* trirutile-type Ta2MgO6: DD-r2SCANH with spin-orbit coupling theoretical E_gap 5.19 eV; vs measured: band gap 4.28 eV (absorption edge in optical transmission)
* KAuS (Cmcm): rev-vdW-DF2 magnetic moment 0.00 Bohr magnetons per atom
* NbNa5O5 (C2/c): Boltzmann equation in r2SCAN wave-like tunneling fraction of the lattice thermal conductivity at 300 K from the Boltzmann transport equation with r2SCAN 15.85 %, r2SCAN anisotropy ratio (max/min) of the lattice thermal conductivity κL at 300 K 1.38, r2SCAN phonon thermal conductivity κph in the direction of poorest heat conduction at 300 K 2.77 W/m-K, mean phonon Γ/ω (r2SCAN, 300 K) 3.2 %, average lattice thermal conductivity at 300 K from the Boltzmann transport equation with r2SCAN 3.21 W/m-K
* Bi4ZnLa2 (P-4m2): r2SCAN ΔHf -0.77 eV/atom
* CoCs2O3 (Cmce): r2SCAN+U magnetic moment 0.00 Bohr magnetons per atom
* WCa3O6 (R-3): HSE06 atomic volume 13.9 Å3/atom; vs measured: WCa3O6 (P21/c): volume 12.91 Å³/atom (diffraction)
* InHf2P (P63/mmc): the Boltzmann equation for a metal (r2SCAN, scaled by Ziman's formula, with PBEsol's spin-orbit correction) phonon contribution to the resistivity at 77 K from Ziman's formula with the r2SCAN functional and any spin-orbit coupling (SOC) correction 6.12 micro-ohm cm
* CoAl6Si2 (P-62m): r2SCAN atomic volume 15.1 Å3/atom
* rock-salt PbTe (Fm-3m): r2SCAN+rVV10 κ_lat along the a axis at 300 K from the phonon Boltzmann equation in r2SCAN 1.86 W/m-K, κ_lat,b (300 K, BTE, r2SCAN) 1.86 W/m-K, r2SCAN BTE lattice thermal conductivity along c at 300 K 1.86 W/m-K, mean free path above which phonons carry half of the heat at 300 K (Boltzmann transport, r²SCAN) 5.3 nm, mean κ_lat at 300 K with no phonon–isotope scattering (r2SCAN phonon BTE) 1.87 W/m-K, proportion of heat-carrying phonon scattering due to four-phonon interactions in an r2SCAN BTE calculation at 300 K 20.0 %; vs measured: thermal conductivity 2.5 W/(m K) (300 K), thermal conductivity 0.022 W/(cm K) (300 K)
* SnTiO4 (Cmmm): DD-RSH-CAM with spin-orbit coupling theoretical E_gap 4.49 eV
* Sn2Mg2As3P (C2): r2SCAN κ_lat along the a axis at 300 K from the phonon Boltzmann equation in r2SCAN 13.45 W/m-K, κ_lat,b (300 K, BTE, r2SCAN) 12.23 W/m-K, r2SCAN BTE lattice thermal conductivity along c at 300 K 11.96 W/m-K, mean free path above which phonons carry half of the heat at 300 K (Boltzmann transport, r²SCAN) 214.2 nm, mean κ_lat at 300 K with no phonon–isotope scattering (r2SCAN phonon BTE) 13.08 W/m-K, proportion of heat-carrying phonon scattering due to four-phonon interactions in an r2SCAN BTE calculation at 300 K 8.4 %
* defect chalcopyrite Ga2HgTe4, (101) facet: r2SCAN+rVV10 surface energy per unit area 0.44 J/m^2
* VMgLiO4 (Cmcm), (010) facet: r2SCAN+rVV10 surface energy per unit area 0.88 J/m^2
* IrIn5 (I4/mcm): r2SCAN, with independent particles imaginary refractive index k of the film at 248 nm 2.84, refractive index n of the film at 248 nm 1.20
* Sr7Au3 (P63mc): r2SCAN atomic volume 38.5 Å3/atom; vs measured: volume 38.00 Å³/atom (diffraction)
* AlZn2AgTe4 (I-42m): Boltzmann equation in r2SCAN+rVV10 wave-like tunneling fraction of the lattice thermal conductivity at 300 K from the Boltzmann transport equation with r2SCAN 2.00 %, anisotropy factor κ_lat(max)/κ_lat(min) at T = 300 K from the BTE with the r2SCAN meta-GGA 1.14, minimum principal component of κph(300 K) from the BTE at the r²SCAN level 4.09 W/m-K, ⟨Γ/ω⟩ (phonon BTE, r2SCAN, 300 K) 1.35 %, average lattice thermal conductivity at 300 K from the Boltzmann transport equation with r2SCAN 4.48 W/m-K
* Ba3CeSe7 (Imm2): strained cells' stresses (r2SCAN+rVV10) longitudinal elastic constant supplied to AMSET 69 GPa
* MoTaTi (C2/m): r2SCAN+rVV10 magnetic moment 0.00 Bohr magnetons per atom
* KCdSb (P4/nmm): r2SCAN mass per unit volume 4.69 g cm⁻³, energy above the convex hull of competing phases -77 meV/atom
* RbSbTeO6 (Imma): r2SCAN mass per unit volume 5.42 g cm⁻³, energy above the convex hull of competing phases -87 meV/atom, cohesive energy Ec 4.03 eV/atom
* Sc5S7 (C2/m): r2SCAN+rVV10 mass per unit volume 3.26 g cm⁻³, energy above the convex hull of competing phases 41 meV/atom, cohesive energy Ec 5.74 eV/atom, electronic density of states at the Fermi level N(EF) 0.17 per eV per atom
* ThGeTe (I4/mmm): r2SCAN+rVV10 smallest principal value of ħω_p 1.68 eV, second-highest principal plasma energy divided by the highest 1, α_sol (flat surface) 55 %, visible light transmission (VLT) at 200 nm film thickness 0.00 %, −Re(ε)/Im(ε) at a wavelength of 555 nm 0.00, optical reflectivity at a wavelength of 555 nm 40 %
* AlGeO3 (P-31m): HSE06 ΔHf -2.35 eV/atom
* Zr6ON2 (Pnnm): r2SCAN atomic volume 16.1 Å3/atom
* Sm2C3N6 (C2/m): Boltzmann equation in r2SCAN wave-like tunneling fraction of the lattice thermal conductivity at 300 K from the Boltzmann transport equation with r2SCAN 2.64 %, anisotropy factor κ_lat(max)/κ_lat(min) at T = 300 K from the BTE with the r2SCAN meta-GGA 2.02, minimum principal component of κph(300 K) from the BTE at the r²SCAN level 5.57 W/m-K, ⟨Γ/ω⟩ (phonon BTE, r2SCAN, 300 K) 1.80 %, mean phonon thermal conductivity at 300 K calculated with the r2SCAN functional 7.93 W/m-K
* V3O8H (P21/m): r2SCAN+rVV10 atomic volume 10.9 Å3/atom
* Be3Ti5 (P4/mmm): r2SCAN mass per unit volume 3.97 g cm⁻³, energy above the convex hull of competing phases 56 meV/atom, cohesive energy Ec 4.44 eV/atom, electronic density of states at the Fermi level N(EF) 0.60 per eV per atom
* TmNaCs2Cl6 (Fm-3m): HSE06 (remark: 4f levels left out) theoretical E_gap 6.79 eV
* V2TiO4 (Imma): r2SCAN+U atomic volume 11.1 Å3/atom
* GaCa (Cmcm), (150) facet: r2SCAN+rVV10 surface energy per unit area 0.86 J/m^2
* Mg3Al2S6 (R3): r2SCAN+rVV10 atomic volume 22.7 Å3/atom
* In3ZnMg4 (P4/mmm): r2SCAN+rVV10 current spin polarization (I_maj − I_min)/(I_maj + I_min) 0.00 %, root-mean-square band velocity at EF 13.45 10⁵ m/s, minimum plasma energy ħω_p over all directions 8.19 eV, resistivity scaling figure of merit ρ0 × λ 8.9 10⁻¹⁶ Ω m², minimum ρλ over the transport axes 8.5 10⁻¹⁶ Ω m², ρ × λ (worst-case axis) 9.8 10⁻¹⁶ Ω m²